Calculated properties

Compound & Space group & System & Functional & Remark & Result & measured \\
\hline
Ga$_4$TeSe$_2$S & P3m1 & - & HSE06@PBE & - & theoretical E$_g$ (direct) 1.001 eV & - \\
Ge5Se4Te & C2/m & at 0.5 GPa & HSE06 & - & theoretical E$_{gap}$ 0.30 eV & - \\
TiCrC$_2$ & R-3m & biaxially strained by +0.8% in the (11-20) plane & SevenNet-l3i5 (machine-learned potential) & - & mean atomic volume 9.3 Å³ per atom & - \\
rock-salt SrS & - & - & GW (G0W0@PBE) & - & theoretical E$_g$ (direct) 4.557 eV & smallest direct gap = 4.83 eV (NaCl type, single crystal, 2 K, direct gap at X point) \\
Pt$_2$Pd$_4$GeSi$_2$ & Amm2 & -0.8% uniaxial deformation along [001] & SevenNet-l3i5 (machine-learned potential) & - & E(ε) − E(0) 0.219 meV atom⁻¹; σ (uniaxial, tension positive) -0.581 GPa & - \\
NaNbS$_2$ & P6$_3$/mmc & biaxially strained by +3% in the (11-20) plane & CHGNet 0.3.0 (machine-learned potential) & - & E(ε) − E(0) 7.340 meV atom⁻¹; average in-plane stress (tensile positive) 2.123 GPa & - \\
WMo2ReS8 & P3m1, #156 & - & LDA & - & magnetic moment 0.00 μB/atom & - \\
Li$_2$MnNiO$_3$ & P2$_1$2$_1$2$_1$ & - & r2SCAN & - & magnetic moment 0.00 μB/atom & - \\
TaTi$_2$SnSe$_8$ & P2/m & - & SCAN & - & DOS within ~0.4 eV of E$_F$ 0.301 states/eV per atom & - \\
10H-SiC & P3m1 & +1.2% uniaxial deformation along [1-100] & Tersoff (force field) & - & E(ε) − E(0) 2.070 meV atom⁻¹; σ (uniaxial, tension positive) 5.338 GPa & - \\
BaPbZr$_2$O$_6$ & Amm2 & +4.5% biaxial strain parallel to (001), zero out-of-plane strain & PBEsol & doubtful & directional harmonic mean hole mass ⟨1/m$_h$*⟩⁻¹ 1.473 m₀ & - \\
LiHgC$_{12}$ & P6/mmm & - & r2SCAN & - & mean atomic volume 12.0 Å³ per atom & - \\
GeSi$_3$ & P-4m2 & - & PBE0@PBE & - & theoretical E$_{gap}$ 1.47 eV & - \\
SrNi$_2$As$_2$ & P4/nmm & constrained to the SrPt$_2$As$_2$ lattice & r2SCAN & - & theoretical E$_{gap}$ 0.00 eV & unstrained SrNi2As2 (I4/mmm): band gap = 0 eV (a metal, no gap) \\
InAl$_2$P$_3$ & Cmc2$_1$ & biaxially strained by -0.75% in the (001) plane & CHGNet 0.3.0 (machine-learned potential) & - & E(ε) − E(0) 0.518 meV atom⁻¹; average in-plane stress (tensile positive) -0.454 GPa & - \\
SnSi5C6 & P3m1 & - & PET-OMat-S (machine-learned potential) & - & bulk modulus B$_0$ 183 GPa & - \\
TaVN$_2$ & Amm2 & - & MACE-MPA-0 (machine-learned potential) & without LO-TO splitting & ω$_{max}$(Γ) 511 1/cm & - \\
CaCo$_2$Ge$_2$ & I4/mmm & - & revPBE & - & theoretical E$_{gap}$ 0.00 eV & - \\
GaN & - & +4.5% biaxial strain parallel to (0001), zero out-of-plane strain & PBE & - & theoretical E$_g$ (direct) 1.060 eV & unstrained GaN (P63mc): band gap = 3.39 eV (300 K) \\
Ga$_5$Al$_3$N$_8$ & Cm & +1% uniaxial deformation along [001] & PBEsol & - & mean atomic volume 11.1 Å³ per atom & - \\
KYS$_2$ & R-3m & - & r2SCAN & without LO-TO splitting & ω$_{max}$(Γ) 274 1/cm & - \\
ZrTiSi$_2$ & Pmn2$_1$ & biaxially strained by +1.2% in the (001) plane & PBE & - & maximum first-shell Si–neighbour separation r$_{max}$ 2.958 Å; ε$_{zz}$ (z normal to the (001) plane) -0.607 % & - \\
LaAl3O6 & R3 & on the lattice of InAl3O6 & MACE-MPA-0 (machine-learned potential) & - & stiffness matrix element C44 88.58 GPa; isotropic Poisson ratio (VRH) 0.288; polycrystalline P-wave velocity 8.545 km s⁻¹; S-wave velocity of the polycrystalline material 4.664 km s⁻¹; elastic Debye temperature θ$_D$ 725.9 K & - \\
CuMnAs & Pmm2 & biaxially strained by -0.5% in the (001) plane & SevenNet-l3i5 (machine-learned potential) & - & mean atomic volume 14.2 Å³ per atom & - \\
MgCdZn$_2$O$_4$ & Amm2 & uniaxial [010] strain of +1.5%, laterally clamped & PBE & - & minimum optical phonon frequency ω$_{min}$ at the Γ point (imaginary modes negative) 57.54 1/cm & - \\
Si2CGe & P-4m2 & - & PET-OMAD-S (machine-learned potential) & - & formation energy per atom 0.24 eV per atom & - \\
L12 NbRu$_3$ & Pm-3m & - & PET-OMat-S (machine-learned potential) & - & mean atomic volume 14.8 Å³ per atom & - \\
AgCu$_2$Al & P3m1 & - & TPSS & - & DOS within ~0.4 eV of E$_F$ 0.260 states/eV per atom & - \\
Be & P63/mmc & - & PBEsol & - & DOS within ~0.2 eV of E$_F$ 0.057 states/eV per atom; Drude plasma energy ħω_p averaged over directions 5.787 eV; ħω_p,ab 6.182 eV; bare c-axis plasma frequency ω$_p$,c 4.902 eV; ρ × λ (directional average) 18.64 10⁻¹⁶ Ω m²; product of resistivity and electron mean free path in the ab plane 16.73 10⁻¹⁶ Ω m² & - \\
TaRuRhCo & Pmmm & -3% uniaxial deformation along [010] & PET-OMat-S (machine-learned potential) & without LO-TO splitting & ω$_{max}$(Γ) 227 1/cm & - \\
Li$_7$VO$_6$ & R3 & - & PBEsol & - & stiffness matrix element C13 62.70 GPa; stiffness matrix element C33 171.2 GPa; stiffness matrix element C44 72.54 GPa; isotropic Poisson ratio (VRH) 0.279; polycrystalline P-wave velocity 7.881 km s⁻¹; S-wave velocity of the polycrystalline material 4.365 km s⁻¹ & - \\
Cd$_4$HgZnS$_6$ & Cm & - & WC & - & directional harmonic mean hole mass ⟨1/m$_h$*⟩⁻¹ 0.221 m₀ & - \\